Calculated properties

| Formula | Symmetry | System | Functional | Remark | Result | observed |
|---|---|---|---|---|---|---|
| Pb2SSe | - | sheet, +1% biaxial strain in its plane | PBE | doubtful | ionization potential 4.5 eV | - |
| tetragonal TlI3 (thallium triiodide) | I4/mmm | - | r2SCAN+D4 | doubtful | density of states within about 0.2 eV of the Fermi level 0.576 states/eV per atom; mean Fermi velocity 7.251 10⁵ m/s | - |
| TaAlCSi | R3m | - | PBEsol | doubtful: it includes the strain energy of another functional's geometry | formation energy -0.2 eV/atom | - |
| orthorhombic YScGaN3 | Imm2 | - | PBEsol0 | - | calculated smallest direct gap 3.332 eV | - |
| Br2Cl3F3 | Cm | +1.5% biaxial strain in the (001) plane | HSE06@PBE | - | calculated smallest direct gap 3.167 eV | - |
| Sr3VO5 | I4/mcm | - | PBE+U | - | volume 16 Å³/atom | - |
| GeSb2S2Te2 | - | 2D slab, biaxial in-plane strain ε = -0.8% | rVV10 | - | lowest optical phonon at the zone centre (negative if imaginary) 31.97 cm⁻¹ | - |
| orthorhombic AuAl | Cmmm | - | r2SCAN+D3(BJ) | - | volume 16 Å³/atom | - |
| orthorhombic ZnNiCd2F8 | Immm | - | PBEsol | - | volume 13 Å³/atom | - |
| tetragonal BaAl4Si3 | P4/mmm | - | PET-MAD-S 1.6 (machine-learned potential) | - | lowest optical phonon at the zone centre (negative if imaginary) 69.12 cm⁻¹ | - |
| monoclinic HfTi3Si4 | P21/m | P21/m site ordering, fraction of unlike pairs = 40% | r²SCAN | - | density 5.882 g/cm³; mean distance to the nearest neighbour 2.497 Å; lattice constant a 5.058 Å; lattice constant b 3.667 Å; lattice constant c 13.22 Å; β of the conventional cell 90.51 ° | - |
| cubic NiAs (nickel arsenide) | F-43m | - | PBEsol | doubtful: it includes the strain energy of another functional's geometry | formation energy 0.1 eV/atom | NiAs (hexagonal, P63/mmc): formation enthalpy -72 kJ/mol (298 K) |
| trigonal Ga2PAs | P3m1 | - | PBE+D3 | doubtful: the cell isn't fully relaxed | calculated band gap 0.7 eV | Ga2PAs (alloy, F-43m): band gap 2.0 eV (300 K) |
| trigonal AgAuCuBi | P3m1 | - | PBEsol | - | density of states within about 0.2 eV of the Fermi level 0.413 states/eV per atom; mean Fermi velocity 7.654 10⁵ m/s | - |
| ScAlO3 | Pm-3m | - | r²SCAN | - | electron effective mass 0.64 m_e | - |
| hexagonal NbCrGe | P-62m | uniaxial strain ∥ [0001]: +4.5% | TPSS | doubtful | density of states within about 0.2 eV of the Fermi level 0.622 states/eV per atom | - |
| tetragonal LiCu4PAs2 | P4/mmm | at 16 GPa | PBEsol | - | volume 15 Å³/atom | - |
| rhombohedral In2Ga5P7 | R3m | biaxially strained by -1.5% in the (0001) plane | PBE | - | volume 22 Å³/atom | - |
| simple cubic Ge | Pm-3m | - | PW91 | - | density of states within about 0.4 eV of the Fermi level 0.492 states/eV per atom; highest zone-centre vibration of the computed cell 159.0 cm⁻¹ | - |
| hexagonal YScO3 (yttrium scandate) | P63/mmc | uniaxial strain ∥ [1-100]: -0.8% | HSE06 | - | calculated band gap 4.9 eV | YScO3 (amorphous): band gap 6.0 eV (film) |
| trigonal Ta5VC6 | P-3m1 | uniaxial strain ∥ [11-20]: +3% | vdW-DF-cx | - | density of states within about 0.4 eV of the Fermi level 0.374 states/eV per atom | - |
| hexagonal Co3Zn2O8 | P63mc | biaxially strained by +0.5% in the (0001) plane | SevenNet-0+D3(BJ) (machine-learned potential) | - | energy relative to the unstrained cell 0.309 meV/atom; mean in-plane stress, positive in tension 0.980 GPa | - |
| tetragonal RhCo4 | I4/mmm | - | PBEsol | - | magnetic moment 1.4 μB/atom | - |
| rhombohedral SnSiC2 | R3m | +2.4% equibiaxial strain in (0001), other strain components zero | PBEsol | - | mean distance to the nearest neighbour 1.975 Å; shortest distance from C to its first shell of neighbours 1.863 Å; longest distance from C to its first shell of neighbours 2.212 Å | - |